Crystal; Space group; System; Functional; Remark; Result; observed
NaSr3IrO6; R-3c; -; PW91; doubtful: it includes the strain energy of another functional's geometry; formation enthalpy -2.17 eV/atom; -
Al8Sb7As; Fmm2; -; PBEsol; -; "crystallographic density Dx 4.169 g/cm^3; ⟨dNN⟩ 2.607 Å; lattice constant a 8.639 Å; length of lattice vector b 17.27 Å; lattice parameter c 12.20 Å; mean interatomic distance between aluminum and its 4 nearest neighbouring atoms 2.645 Å"; -
Ga3AlP3Sb; Cm; -; SCAN; -; average volume per atom 22.2 Å^3/atom; -
Si2CGe; Pmn21; -; LDA; -; calculated band gap 0.00 eV; -
HfZrO4; P-4m2; neutral Zr-on-Hf antisite defect, 24-site supercell; HSE06@PBE; -; "calculated max. energy gap near EF 6.220 eV; calculated E_LUMO − E_HOMO 6.220 eV"; -
Ni2TlS2; I4/mmm; -; r²SCAN+rVV10; -; calculated band gap 0.00 eV; band gap = 0 eV (a metal, no gap)
InAlN2; R3m; -; HSE06; -; "calculated max. energy gap near EF 1.949 eV; calculated E_LUMO − E_HOMO 1.949 eV"; Al0.5In0.5N (alloy, wurtzite, P63mc): optical gap = 2.56 eV (film, sputtered on sapphire, degenerate n-type 10^20-10^21 cm-3, Burstein-Moss shifted)
chalcopyrite GaAlP2 (110); -; t_film = 5.8 Å; PBE; -; ionization potential 5.57 eV; -
MnFe; P4/mmm; (110) surface, 10.3 Å film; PBEsol; doubtful; work function φ 4.87 eV; -
Al2InGa3P6; Cm; -; PET-MAD-S 1.6 (machine-learned potential); -; average volume per atom 21.2 Å^3/atom; -
FeNiB2 (010); P21/m; t_film = 6.0 Å; LDA; doubtful; calculated band gap 0.00 eV; -
Cs2PbCdBr3Cl3; Cmmm; -; PBE; -; hole eff. mass (directional harmonic avg.) 0.349 m_0; -
antiferrodistortive SrTiO3; -; -; PBE; -; average volume per atom 12.1 Å^3/atom; volume = 11.84 Å³/atom (diffraction)
LiInF4; Cmmm; -; MS2; -; calculated band gap 4.89 eV; -
PtCuSn2; P-6m2; neutral Cu-site vacancy, 32-site supercell; PBE; -; near-Fermi-level density of states (DOS, window half-width ≈ 0.4 eV) 0.391 states/eV per atom; -
PdNiGe2; Pmn21; -; PBE; -; "lattice constant a 3.554 Å; length of lattice vector b 5.629 Å; lattice parameter c 6.098 Å; crystallographic density Dx 8.450 g/cm^3; ⟨dNN⟩ 2.440 Å; closest atom–atom distance 2.430 Å"; -